DFT results

Compound; Symmetry; Functional; Average volume per atom [A^3/atom]; expt.
Ba6P2ON; C2/m, #12; r²SCAN+rVV10; 29.4; -
CsAgH2I4; I222, #23; r²SCAN+rVV10; 35.4; -
LaRuGa; Pnma, #62; r2SCAN; 20.6; -
Cs3TlZn2Br8; P-3m1, #164; r²SCAN+rVV10; 37.9; -
Ba2Au3Si; Pmm2; r2SCAN; 27.9; -
YScZn4; Immm, #71; r2SCAN; 18.6; -
CuGaRhO4; P4_122, #91; r2SCAN; 10.6; -
LaAuSb2; P4/nmm; r²SCAN+rVV10; 26.1; volume = 25.66 Å³/atom (diffraction)
V5RuGe2; P-4m2, #115; r2SCAN; 13.2; -
HgVCl2; P-3m1, #164; r²SCAN+U+rVV10; 24.6; -
Y2MnS4; Fd-3m, #227; r2SCAN; 24.4; -
Sm2Mo4O15; P-1, #2; r2SCAN; 15.4; volume = 15.40 Å³/atom (diffraction)